Simulation summary

Within r2SCAN+rVV10, La4HfAs5 (space group I4) is found to have a theoretical band gap of 0.00 eV. Within DFT-HSE06, Y6Te3SeS2 (space group C2/m) is found to have a theoretical band gap of 0.00 eV. C18H24CuN2O12 (space group P-1) was studied in DFT-HSE06, where its theoretical band gap equals 3.09 eV. Ca4MgCu (space group F-43m) was studied in DFT-r2SCAN, where its theoretical band gap equals 0.00 eV. Within DFT-r2SCAN, Rb3Ca2PuO6 (space group C2/m) is found to have a theoretical band gap of 1.37 eV. Within DFT-r2SCAN, ZrNiGa2 (space group Cmcm) is found to have a theoretical band gap of 0.00 eV. KTl4Np3O12 (space group Im-3m) was studied in DFT-HSE06, where its theoretical band gap equals 0.00 eV. Within r2SCAN+U+rVV10, Mn2GeCl6 (space group C2/m) is found to have a theoretical band gap of 3.69 eV. Within DFT-HSE06, Sc4Hf3O12 (space group P-1) is found to have a theoretical band gap of 6.02 eV. Within DFT-HSE06, Ni2Zn2Ge (space group P-3m1) is found to have a theoretical band gap of 0.00 eV. Within DFT-HSE06, LaLuO3 (space group R-3) is found to have a theoretical band gap of 5.37 eV. Experimentally, LaLuO3 (Pnma) has an optical gap of 5.6 eV (at an unstated temperature, on a single crystal). Within DFT-r2SCAN, Ca2MgAu4Zn3 (space group P-4m2) is found to have a theoretical band gap of 0.00 eV.